Computed values

We ran SG4 on Nb6MoPt (space group Pm-3) and found that its mean density of states in a window of roughly ±0.2 eV centred on E_F is 1.031 states/eV per atom.
We ran PET-MAD-S 1.6+D3(BJ) (machine-learned potential) on FrTl2NbS4 (space group I-42m) (-1.6% uniaxial strain along [110]) and found that its strain energy E_s is -1.103 meV atom⁻¹ and its tension-positive uniaxial stress is 0.181 GPa.
When GeSi₃O₈ (space group P-4, no. 81) is calculated with HSE06+BSE, the electron–hole binding energy of the lowest direct excitonic state is 1.777 eV, the excitation energy of the lowest-lying bright excitonic state is 5.355 eV and the real part of the complex refractive index at 589 nm with excitonic effects is 1.572.
When Mg₃Zn₃S₂Se₄ (space group Cm, no. 8) is calculated with PET-MAD-S 1.6 (machine-learned potential), the θ_D from elastic constants is 289.1 K.
When KS₈ (space group I-4m2, no. 119) is calculated with DFT (LDA), the cell volume per atom is 25.6 Å^3/atom.
We ran DFT (LDA) on Al₂B (space group P-3m1, no. 164) and found that its mean density of states in a window of roughly ±0.2 eV centred on E_F is 0.418 states/eV per atom and its Fermi velocity averaged over the Fermi surface is 8.814 10⁵ m/s.
We ran PET-MAD-S 1.6 (machine-learned potential) on LaSF (space group P-6m2, no. 187) and found that its cell volume per atom is 19.8 Å^3/atom. Measurements on LaSF (P4/nmm) find a volume of 19.09 Å³/atom (diffraction).
We ran r2SCANh on AgAlS₂ (space group P-4m2, no. 115) (under 1 GPa pressure) and found that its calculated band-gap energy is 2.80 eV. In the lab, AgAlS2 (I-42d) at ambient pressure shows a band gap of 3.13 eV (single crystal, room-temperature gap).
We ran PET-OMat-S (machine-learned potential) on Pb₄CdSTe₄ (space group R3m, no. 160) and found that its lowest q = 0 optical phonon frequency ν_opt (minus sign if imaginary) is 20.72 cm⁻¹.
We ran DFT-PBEsol on AgAu₅Sn₂ (space group I4/mmm, no. 139) and found that its cell volume per atom is 18.5 Å^3/atom.
When CaMgZn₂Cd (space group I-4m2, no. 119) is calculated with DFT (r2SCAN), the cell volume per atom is 21.7 Å^3/atom.
When LaTaO₄ (space group I4₁/amd, no. 141) is calculated with hybrid DFT (HSE06), the cell volume per atom is 16.5 Å^3/atom. In the lab, LaTaO4 (Cmc21) shows a volume of 13.72 Å³/atom (diffraction).